First-principles data

Ti8Sb (titanium antimonide) (I4/mmm) was studied in r²SCAN, where its G-modulus equals 46 GPa and its Young's modulus E equals 122 GPa.

Within r²SCAN, CaCd2P2 (calcium cadmium phosphide) (P-3m1) is found to have a mean atomic volume of 22.4 Å^3/atom. Experimentally, it has a volume of 22.28 Å³/atom (diffraction).